Calculated properties

We ran PBE0@PBE on a two-dimensional structure of In4Ga2Se5S (biaxial strain ε∥ = -1.5%) and found that its theoretical band gap is 3.5 eV.

When Mg2OsH6 (Fm-3m) (+2% biaxial strain in the (111) plane, other dimensions held) is calculated with HSE06@PBE, the theoretical band gap is 4.6 eV.

We ran HSE06@PBE on β-GaSe (P63/mmc) and found that its theoretical band gap is 1.5 eV. Experimentally, GaSe (P63/mmc) has a band gap of 1.98 eV (295 K, optical absorption).

We ran DFT (PBE) on cubic perovskite barium titanate (-1.2% (111) biaxial strain) and found that its theoretical band gap is 1.7 eV. In experiments on unstrained BaTiO3 (Pm-3m), the band gap is 3.41 eV (thermal gap from high-temperature equilibrium conductivity (above 600 C), conductivity minimum vs PO2).

We ran HSE06@PBE on trigonal MgZnO2 (P3m1, #156) (+3% (0001) biaxial strain, out-of-plane dimension fixed) and found that its theoretical band gap is 3.4 eV. When Mg0.5Zn0.5O (alloy) is measured, the band gap is 4.5 eV (film, metastable solid solution).

When tetragonal Sr3HfTi2O9 (P4/mmm, #123) (under 12 GPa) is calculated with DFT (PBE), the theoretical band gap is 2.0 eV.

We ran DFT (LDA) on trigonal Zn2SSe (P3m1, #156) and found that its theoretical band gap is 1.3 eV.

We ran PBE0@PBE on cubic Pb2HfZrO6 (Fm-3m, #225) and found that its theoretical band gap is 4.2 eV.

We ran HSEsol on InGaAlAs3 (P3m1) (on the lattice of InGaAlP3) and found that its theoretical band gap is 1.5 eV.

When orthorhombic AlB5N6 (Amm2, #38) is calculated with GFN1-xTB (tight binding) (remark: doubtful: it relaxed to a cell whose proportions differ from the given one's by over 8%), the theoretical band gap is 1.0 eV.

When trigonal HfSnS2Se2 (P3m1, #156) is calculated with PBE0@PBE, the theoretical band gap is 2.0 eV.

When orthorhombic calcium fluoride (CaF2) (Pmc21, #26) is calculated with HSE06@PBE, the theoretical band gap is 8.6 eV. In experiments on CaF2 (Fm-3m), the band gap is 12.0 eV.

We ran DFT (PBE) on siderite (iron carbonate) (R-3c, #167) (-1.6% (0001) biaxial strain) and found that its theoretical band gap is 0.0 eV.

We ran hybrid DFT (HSE06) on SiGe (Amm2) and found that its theoretical band gap is 1.0 eV. Experiment gives Si0.5Ge0.5 (alloy, amorphous) an optical gap of 1.45 eV (film, hydrogenated a-Si,Ge:H, about 50 at.% Ge, glow discharge, Tauc plot).

We ran optB88-vdW on hexagonal NaLiO (P63/mmc, #194) and found that its theoretical band gap is 3.1 eV.

We ran DFT (PBEsol) on a sheet of GaTeCl and found that its theoretical band gap is 2.3 eV.

When O2-LiCoO2 (P63mc) (-1.5% biaxial strain in the (0001) plane) is calculated with hybrid DFT (HSE06), the theoretical band gap is 4.3 eV.

We ran hybrid DFT (HSE06) on Be3ZnO4 (Amm2) (+1.2% shear strain between [001] and [010]) and found that its theoretical band gap is 5.5 eV.

We ran HSEsol on a two-dimensional structure of tin monoxide (SnO) (uniaxially strained by +2.4% along a shortest lattice vector) and found that its theoretical band gap is 3.9 eV.

When cubic perovskite lanthanum scandate is calculated with DFT (PBE), the theoretical band gap is 2.8 eV. In the lab, LaScO3 (Pnma) shows a band gap of 6.0 eV (onset of optical conductivity).

When rock salt thorium monocarbide is calculated with rVV10, the theoretical band gap is 0.0 eV. In experiments on ThC (Fm-3m), the band gap is 0 eV (a metal, no gap).

We ran DFT (PBE) on rhombohedral Sc2InAlN4 (R-3m, #166) (under uniaxial strain of +2% in the [0001] direction) and found that its theoretical band gap is 1.4 eV.

When cubic scandium oxide (Sc2O3) (Ia-3, #206) (constrained to the Lu2O3 lattice) is calculated with DFT (PBE), the theoretical band gap is 3.7 eV. As measured, unstrained Sc2O3 (Ia-3) has a band gap of 6.0 eV (approximate).

When trigonal WMoS2Se2 (P3m1, #156) (+3% (0001) biaxial strain) is calculated with PBE+D3(BJ), the theoretical band gap is 0.5 eV. In experiments on WMoS2Se2 (alloy, P63/mmc), the optical gap is 1.74 eV (nanostructure, UV-Vis absorbance).

We ran DFT (PBE) on Ge5SiN8 (F-43m) (+1.5% uniaxial strain along [001]) and found that its theoretical band gap is 1.8 eV.

We ran hybrid DFT (HSE06) on tetragonal Ba2SnTiO6 (P4mm, #99) (Pm before optimization) and found that its theoretical band gap is 4.1 eV.

When monoclinic Y3Sc2BN6 (P2/m, #10) is calculated with hybrid DFT (HSE06), the theoretical band gap is 1.3 eV.

When cubic Mo6CuPt (Pm-3, #200) is calculated with DFT (PBEsol), the theoretical band gap is 0.0 eV.

When CaPb2Zr3O9 (Amm2) (-2% uniaxial strain along [010]) is calculated with vdW-DF-cx, the theoretical band gap is 3.0 eV.

When monoclinic HfTaN2 (C2, #5) is calculated with rev-vdW-DF2, the theoretical band gap is 0.0 eV.

We ran LDA (VWN) on hexagonal WSTe (P-6m2, #187) (+2.4% (0001) biaxial strain) and found that its theoretical band gap is 0.0 eV.

We ran GW (G0W0@PBE) on trigonal MgZn2O3 (P3m1, #156) and found that its theoretical band gap is 2.6 eV. When MgZn2O3 (alloy, P63mc) is measured, the band gap is 3.99 eV (film, optical transmission).